| crystal | space group | method | remark | result | experiment |
|---|---|---|---|---|---|
| Al2Fe3Si3 | P-1, No. 2 | r²SCAN | - | band gap pressure coefficient 0.3 meV/GPa; calculated dE_g/d ln V -0.06 eV; calculated slope of the minimum direct gap vs. ln(V/V_0) -0.62 eV; modulus of hydrostatic compression 187 GPa | bulk modulus 152 GPa (polycrystal, 98% dense, ultrasonic sound velocities) |
| O11P2Te3 | P21/c, No. 14 | r²SCAN | - | band gap pressure coefficient -10.0 meV/GPa; calculated dE_g/d ln V 0.37 eV; calculated slope of the minimum direct gap vs. ln(V/V_0) 0.37 eV; modulus of hydrostatic compression 37.2 GPa | - |
| BiLa3S6 | R-3, No. 148 | r²SCAN+rVV10 | - | band gap pressure coefficient -16.5 meV/GPa; calculated dE_g/d ln V 1.02 eV; calculated slope of the minimum direct gap vs. ln(V/V_0) -0.13 eV; modulus of hydrostatic compression 61.6 GPa | - |
| F3Ti | Cmmm, No. 65 | r²SCAN+U | - | band gap pressure coefficient -17.1 meV/GPa; calculated dE_g/d ln V 1.81 eV; calculated slope of the minimum direct gap vs. ln(V/V_0) 1.75 eV; relative change in magnetic moment per unit volumetric strain, (dM/M)/(dV/V) 0.17; modulus of hydrostatic compression 106 GPa | - |
| KPrPdO3 | C2/m | r²SCAN | 4f levels left out | band gap pressure coefficient 5.0 meV/GPa; calculated dE_g/d ln V -0.35 eV; calculated slope of the minimum direct gap vs. ln(V/V_0) -0.81 eV; modulus of hydrostatic compression 69.6 GPa | - |
| olivine FeMgO4Si | - | r²SCAN+U | - | band gap pressure coefficient 6.4 meV/GPa; calculated dE_g/d ln V -0.86 eV; calculated slope of the minimum direct gap vs. ln(V/V_0) -0.79 eV; relative change in magnetic moment per unit volumetric strain, (dM/M)/(dV/V) 0.06; modulus of hydrostatic compression 135 GPa | - |
| C8H10I2 | C2/c | r²SCAN+rVV10 | - | band gap pressure coefficient -93.5 meV/GPa; calculated dE_g/d ln V 0.89 eV; calculated slope of the minimum direct gap vs. ln(V/V_0) 0.08 eV; modulus of hydrostatic compression 9.6 GPa | - |
| As2K2MoO9 | P21/c, No. 14 | r²SCAN | - | band gap pressure coefficient 27.7 meV/GPa; calculated dE_g/d ln V -0.92 eV; calculated slope of the minimum direct gap vs. ln(V/V_0) -0.92 eV; modulus of hydrostatic compression 33.1 GPa | - |
| KLaTe2 | R-3m | r²SCAN+rVV10 | - | band gap pressure coefficient -71.6 meV/GPa; calculated dE_g/d ln V 2.02 eV; calculated slope of the minimum direct gap vs. ln(V/V_0) 1.86 eV; modulus of hydrostatic compression 28.2 GPa | - |
| AgIn5S8 | C2 | r²SCAN+rVV10 | - | band gap pressure coefficient 4.1 meV/GPa; calculated dE_g/d ln V -0.14 eV; calculated slope of the minimum direct gap vs. ln(V/V_0) -0.14 eV; modulus of hydrostatic compression 34.8 GPa | AgIn5S8 (spinel, Fd-3m): pressure slope of the gap 47 meV/GPa (298 K, indirect gap, optical absorption) |
| Cu2MgSe4Sn | I-4, No. 82 | r²SCAN | - | band gap pressure coefficient 41.8 meV/GPa; calculated dE_g/d ln V -2.48 eV; calculated slope of the minimum direct gap vs. ln(V/V_0) -2.48 eV; modulus of hydrostatic compression 59.3 GPa | - |
| CaF6Si | R-3, No. 148 | r²SCAN | - | band gap pressure coefficient 268 meV/GPa; calculated dE_g/d ln V -2.35 eV; calculated slope of the minimum direct gap vs. ln(V/V_0) -3.91 eV; modulus of hydrostatic compression 8.8 GPa | - |
| CsSi | P-43n | r²SCAN | - | band gap pressure coefficient 122 meV/GPa; calculated dE_g/d ln V -1.63 eV; calculated slope of the minimum direct gap vs. ln(V/V_0) -1.63 eV; modulus of hydrostatic compression 13.4 GPa | - |
| BiMo2O10 | P21/m, No. 11 | r²SCAN+rVV10 | - | band gap pressure coefficient -5.9 meV/GPa; calculated dE_g/d ln V 0.23 eV; relative change in magnetic moment per unit volumetric strain, (dM/M)/(dV/V) -0.01; modulus of hydrostatic compression 38.6 GPa | - |
| O13P4Pb3 | P-1, No. 2 | r²SCAN | - | band gap pressure coefficient 48.0 meV/GPa; calculated dE_g/d ln V -2.77 eV; modulus of hydrostatic compression 57.6 GPa | - |
| patrónite (S4V) | - | r²SCAN+rVV10 | - | band gap pressure coefficient -116 meV/GPa; calculated dE_g/d ln V 2.14 eV; calculated slope of the minimum direct gap vs. ln(V/V_0) 2.26 eV; relative change in magnetic moment per unit volumetric strain, (dM/M)/(dV/V) 0.35; modulus of hydrostatic compression 18.4 GPa | - |
| BaC2CaO6 | P321, No. 150 | r²SCAN | - | band gap pressure coefficient 0.5 meV/GPa; calculated dE_g/d ln V -0.03 eV; calculated slope of the minimum direct gap vs. ln(V/V_0) -0.09 eV; modulus of hydrostatic compression 63.5 GPa | bulk modulus 60 GPa (alstonite, earlier experiment) |
| Gd2O6W | P212121, No. 19 | r²SCAN | - | band gap pressure coefficient 2.9 meV/GPa; calculated dE_g/d ln V -0.41 eV; calculated slope of the minimum direct gap vs. ln(V/V_0) -0.16 eV; relative change in magnetic moment per unit volumetric strain, (dM/M)/(dV/V) 0.02; modulus of hydrostatic compression 142 GPa | - |
| In3PS3 | Pmn21, No. 31 | r²SCAN+rVV10 | - | band gap pressure coefficient 19.5 meV/GPa; calculated dE_g/d ln V -0.63 eV; calculated slope of the minimum direct gap vs. ln(V/V_0) -0.63 eV; modulus of hydrostatic compression 32.1 GPa | - |
| BaSrCrO4 | P21/m | r²SCAN+U | - | band gap pressure coefficient -10.2 meV/GPa; calculated dE_g/d ln V 0.56 eV; calculated slope of the minimum direct gap vs. ln(V/V_0) 0.56 eV; relative change in magnetic moment per unit volumetric strain, (dM/M)/(dV/V) 0.06; modulus of hydrostatic compression 54.9 GPa | - |
| F6SiSr | Fm-3m, No. 225 | r²SCAN | - | band gap pressure coefficient 67.4 meV/GPa; calculated dE_g/d ln V -3.93 eV; calculated slope of the minimum direct gap vs. ln(V/V_0) -3.93 eV; modulus of hydrostatic compression 58.3 GPa | - |
| P7Sr | P21/c, No. 14 | r²SCAN | - | band gap pressure coefficient -31.3 meV/GPa; calculated dE_g/d ln V 1.25 eV; calculated slope of the minimum direct gap vs. ln(V/V_0) 1.14 eV; modulus of hydrostatic compression 40.1 GPa | - |
| AgNO5Te | Pbcn, No. 60 | r²SCAN | - | band gap pressure coefficient -0.5 meV/GPa; calculated dE_g/d ln V 0.02 eV; calculated slope of the minimum direct gap vs. ln(V/V_0) -0.22 eV; modulus of hydrostatic compression 48.1 GPa | - |
| Sr2PdTeO6 | C2/m | r²SCAN | - | band gap pressure coefficient 31.2 meV/GPa; calculated dE_g/d ln V -3.55 eV; calculated slope of the minimum direct gap vs. ln(V/V_0) -3.55 eV; modulus of hydrostatic compression 114 GPa | - |